Simulation summary

When MgCl2 (space group P42/mnm) (+1% biaxial strain in the (001) plane) is calculated with SCAN, the cell volume per atom is 21.8 Å³ per atom. Experiment gives unstrained MgCl2 (P-3m1) a volume of 22.68 Å³/atom (diffraction).
When rock-salt LaSe (space group Fm-3m) is calculated with r2SCAN, the cell volume per atom is 28.5 Å³ per atom. As measured, it has a volume of 27.65 Å³/atom (diffraction).
We ran PBEsol on InBAsSb (space group R3m) (at p = 3 GPa) and found that its cell volume per atom is 19.9 Å³ per atom.
We ran r2SCAN on Sn3Cu12Sb (space group Pmm2) (ε_biax = +0.75% in the (001) plane) and found that its cell volume per atom is 14.2 Å³ per atom.
When Pd3Ni3GeSi2 (space group P-6) is calculated with PBEsol, the cell volume per atom is 12.6 Å³ per atom.
When antifluorite SnMg2 (space group Fm-3m) is calculated with revTPSS, the cell volume per atom is 25.9 Å³ per atom. In experiments on it, the volume is 25.73 Å³/atom (diffraction).
We ran MACE-MPA-0 (machine-learned potential) on InZr2C MAX phase and found that its cell volume per atom is 18.4 Å³ per atom.
When SnTiS4 (space group P2/m) is calculated with rVV10, the cell volume per atom is 21.7 Å³ per atom.
We ran optB88-vdW on GaAuTe2 (space group P-3m1) and found that its cell volume per atom is 26.6 Å³ per atom.
When SnMgAs2 (space group R3m) (under uniaxial strain of -4.5% in the [0001] direction) is calculated with PBEsol, the cell volume per atom is 26.8 Å³ per atom.
We ran PBE on MoK2Cl3Br3 (space group R3m) and found that its cell volume per atom is 30.8 Å³ per atom.
When AlLiCl4 (space group P-4m2) is calculated with PBE+D3, the cell volume per atom is 20.1 Å³ per atom. In experiments on AlLiCl4 (P21/c), the volume is 24.63 Å³/atom (diffraction).
We ran r2SCAN on SnGe (space group Imm2) and found that its cell volume per atom is 28.9 Å³ per atom.
When SnGeO2 (space group P4/nmm) (+0.75% biaxial strain in the (001) plane) is calculated with rev-vdW-DF2, the cell volume per atom is 16.2 Å³ per atom.
We ran PBEsol on ordered Zr0.75Ti0.25Si (space group Pm) (under uniaxial strain of -1% in the [010] direction) and found that its cell volume per atom is 16.6 Å³ per atom.
When InScO3 (space group P6_3/mmc) is calculated with LDA, the cell volume per atom is 12.3 Å³ per atom.
We ran SevenNet-0 (machine-learned potential) on NbAs (space group I4_1md) and found that its cell volume per atom is 18.0 Å³ per atom. Experimentally, NbAs (I41md) has a volume of 17.39 Å³/atom (diffraction).
We ran PBE+D3(BJ) on GaS (space group R3m) and found that its cell volume per atom is 21.4 Å³ per atom. Measurements on GaS (P63/mmc) find a volume of 21.57 Å³/atom (diffraction).
When Ti2KCP (space group P4mm) is calculated with LDA, the cell volume per atom is 20.7 Å³ per atom.
When GaN (space group P6_3/mmc) is calculated with PBEsol, the cell volume per atom is 9.8 Å³ per atom. Experimentally, GaN (P63mc) has a volume of 11.52 Å³/atom (diffraction).
When GeSi5 (space group Imm2) (at p = 8 GPa) is calculated with GFN1-xTB (tight binding), the cell volume per atom is 20.7 Å³ per atom.
When ordered W0.5Mo0.5Al5 (space group P312) is calculated with PET-OMAD-S (machine-learned potential), the cell volume per atom is 15.1 Å³ per atom.
When NbPS (space group Immm) (under uniaxial strain of +1.5% in the [100] direction) is calculated with PBEsol, the cell volume per atom is 15.9 Å³ per atom. When unstrained NbPS (Immm) is measured, the volume is 16.08 Å³/atom (diffraction).
When GaSc2N3 (space group P-3m1) (ε_biax = +2.4% in the (0001) plane) is calculated with PET-MAD-S 1.6 (machine-learned potential), the cell volume per atom is 11.0 Å³ per atom.
We ran MACE-MPA-0 (machine-learned potential) on CdCo (space group P-6m2) and found that its cell volume per atom is 15.8 Å³ per atom.
We ran LDA on ordered Cd0.5Mg0.5 (space group P-6m2) and found that its cell volume per atom is 20.6 Å³ per atom. Experiment gives Cd0.5Mg0.5 (Pmma) a volume of 21.31 Å³/atom (diffraction).
When NbHfSr2O6 (space group I4/m) is calculated with PW91, the cell volume per atom is 13.7 Å³ per atom.
We ran optB88-vdW on MoTaSe2Te2 (space group P-6m2) (under uniaxial strain of +1.2% in the [1-100] direction) and found that its cell volume per atom is 25.1 Å³ per atom.
When Sn3C2Ge (space group P3m1) (-1.2% biaxial strain in the (0001) plane) is calculated with PET-MAD-S 1.6 (machine-learned potential), the cell volume per atom is 19.2 Å³ per atom.
We ran MACE-MPA-0 (machine-learned potential) on Mg10GeBi (space group C2) (ε_biax = +2.4% in the (001) plane) and found that its cell volume per atom is 23.4 Å³ per atom.
We ran SevenNet-l3i5+D3(BJ) (machine-learned potential) on Ti2HfBa3O9 (space group Amm2) (under uniaxial strain of +1.2% in the [001] direction) and found that its cell volume per atom is 13.9 Å³ per atom.
We ran MACE-MPA-0+D3(BJ) (machine-learned potential) on SnCd2MgO4 (space group Amm2) (remark: doubtful: it relaxed to a cell whose proportions differ from the given one's by over 8%) and found that its cell volume per atom is 14.6 Å³ per atom.